Computed values

## orthorhombic perovskite cadmium metastannate
HSE06 hybrid DFT results
calculated band gap: 2.6 eV
experiment: optical gap = 3.0 eV (at an unstated temperature)